First-principles data

r²SCAN+D3(BJ) run on Bi4SSe5 (space group Cm) finished: cell volume per atom = 28.6 Å3/atom
HISS run on (010)-oriented PtGeTe surface (space group Pca2_1), 18.9 Å thick finished: ionisation energy = 5.44 eV
PBEsol run on In2Al5P3As4 (space group R3m), Sn substituting for P (next to 4 Al), 1 in 9 (remark: doubtful: it relaxed to a cell whose proportions differ from the given one's by over 8%) finished: total magnetic moment per cell = 1 μB, largest single-site spin moment (m_max) = 0.138 μB
r²SCAN+D3(BJ) run on Sb2OS2 (space group P4/nmm) finished: median energy of optical excitations = 1.722 eV
PET-OMAD-S (machine-learned potential) run on Cd4LaLi (space group Pmma) finished: bulk modulus K = 47 GPa
SG4 run on PdNi5PtGe4 (space group P3m1) finished: density of states N(E) averaged over approximately E_F ± 0.4 eV = 0.554 states/eV per atom
PBEsol run on AgIr2Cu21 (space group P2/m) finished: mean interatomic distance between silver and its 12 nearest neighbouring atoms = 2.619 Å, mean interatomic distance between iridium and its 12 nearest neighbouring atoms = 2.599 Å
HSE06 run on ZrRhZnIn (space group F-43m), neutral missing Rh atom (VRh), vs. pure elements, 32 atoms/cell (remark: doubtful: it includes the strain energy of another functional's geometry) finished: formation energy E_f = 2.55 eV
rev-vdW-DF2 run on TaW3Se6Te2 (space group P-6m2), neutral W vacancy (next to 6 Se), 36-atom cell, from the pure elements (remark: doubtful: it includes the strain energy of another functional's geometry) finished: formation energy E_f = 4.52 eV
r2SCAN run on cubic MgO2 finished: unit-cell edge length a = 4.834 Å [measured: MgO2 (Pa-3): a = 4.839 Å (nanostructure, powder XRD matched to a JCPDF card)]
MACE-MPA-0+D3(BJ) (machine-learned potential) run on 15R-SiC, Si-site Re (ReSi) (site 4 of 5), substituted fraction x = 1/35 finished: substitution energy = 3.60 eV
HSE06 run on La4Ag2O (space group I4/mmm), neutral H interstitial (H_{i}), supercell size: 35 atoms finished: density of states N(E) averaged over approximately E_F ± 0.4 eV = 0.659 states/eV per atom
r²SCAN+rVV10 run on (110)-oriented Ta2Co2AlSb surface (space group I-42d), 10.2 Å thick finished: CBM depth below vacuum = 4.39 eV
HSE06 run on TiB (space group Cmcm), (100) surface, 4.9 Å film finished: theoretical energy band gap = 0.00 eV [measured: bulk TiB (Pnma): band gap 0 eV (a metal, no gap)]
r2SCAN run on GdY3Cu2O8 (space group Amm2) finished: E_f = -2.94 eV/atom
r2SCAN run on BaPdP (space group P-6m2) finished: unit-cell edge length a = 4.206 Å, c-axis length = 4.782 Å
HSE06 run on SrCaGa4O8 (space group Imm2), neutral missing O atom (VO) (site 2 of 3), supercell size: 28 atoms finished: theoretical width of the largest electronic gap close to E_F = 3.861 eV, theoretical HOMO-LUMO energy gap ΔE_HL = 3.861 eV
HSE06 run on SrPt2As2 (space group P21/c) finished: density of states N(E) averaged over approximately E_F ± 0.4 eV = 0.378 states/eV per atom
r²SCAN-L run on (001)-oriented Y3Au2Ge4 surface (space group C2/m), 16.0 Å thick finished: density of states N(E) averaged over approximately E_F ± 0.2 eV = 0.380 states/eV per atom
r2SCAN run on Cu3Sn (space group P6_3/mmc), Cu-site Ga (GaCu), substituted fraction x = 1/18 (remark: doubtful) finished: substitution energy = 0.42 eV
PBEsol run on Ag2ZnSnS4 (space group Pmc2_1) finished: bulk modulus K = 61 GPa
PBEsol run on ordered GaTe0.375Se0.625, Se-site As (AsSe) (site 1 of 5) in a sheet, dopant: As, 20% (remark: doubtful) finished: electron work function = 5.27 eV
PBEsol run on NiSeO4 (space group Cmcm), Se-site S (SSe), substituted fraction x = 1/6 finished: total magnetic moment per cell = 12 μB, largest single-site spin moment (m_max) = 1.581 μB
LDA run on MoPt5, (010)-oriented film, t ≈ 12 Å, outermost Pt atoms replaced with Au finished: electron work function = 5.68 eV